Calculated properties

formula & space group & system & experiment & method & volume [Å³/atom] \\
\hline
W2SSeTe2 & P3m1, No. 156 & (0001) biaxial strain, ε = +1.5% & - & r2SCAN+D3(BJ) & 22.7 \\
monoclinic ZrPt$_{3}$Si$_{3}$Ge & Pm, #6 & under an applied pressure of 4 GPa & - & GGA-PBEsol & 15.4 \\
hexagonal Mo$_{2}$Ni$_{3}$P & P6$_{3}$/mmc, #194 & - & - & SevenNet-l3i5 (machine-learned potential) & 12.1 \\
BiAlO3 & R3m & +0.75% uniaxial strain along [11-20] & - & PW91 & 11.5 \\
rhombohedral Li$_{7}$NbO$_{6}$ & R3, #146 & -1% biaxial strain parallel to (0001) & - & PET-OMat-S (machine-learned potential) & 9.4 \\
cubic K$_{2}$RbBiCl$_{6}$ & Fm$\bar{3}$m, #225 & - & - & PET-MAD-S 1.6 (machine-learned potential) & 37.8 \\
rhombohedral Ga$_{2}$Al$_{2}$BP$_{5}$ & R3m, #160 & uniaxial [11$\bar{2}$0] strain of -1.5% & - & PET-OMat-S+D3(BJ) (machine-learned potential) & 18.3 \\
orthorhombic TaWMo$_{2}$P$_{4}$ & Pmm2, #25 & - & - & MACE-MPA-0 (machine-learned potential) & 14.5 \\
tetragonal ReRh & P4/mmm, #123 & uniaxial [110] strain of +2% & - & GGA-PBE & 14.5 \\
rhombohedral In$_{5}$Al$_{3}$P$_{8}$ & R3m, #160 & R3m atomic arrangement with 12% mixed pairs & - & SevenNet-0 (machine-learned potential) & 24.1 \\
trigonal Zn$_{2}$AsI & P3m1, #156 & - & - & GGA-PBEsol & 23.2 \\
trigonal Sn$_{2}$SSe$_{2}$Te & P3m1, #156 & - & - & LDA & 24.8 \\
CuAu-I ordered InGaAs2 & P-4m2 & +1.6% biaxial strain in the (001) plane & - & r²SCAN & 26.0 \\
trigonal MgCdHgSe$_{3}$ & P3m1, #156 & - & - & LDA & 26.8 \\
TaVC2 & P-6 & - & - & revPBE & 11.0 \\
cubic NiGe & Pm$\bar{3}$m, #221 & - & NiGe (Pnma): volume 13.40 Å³/atom (diffraction) & WC & 12.6 \\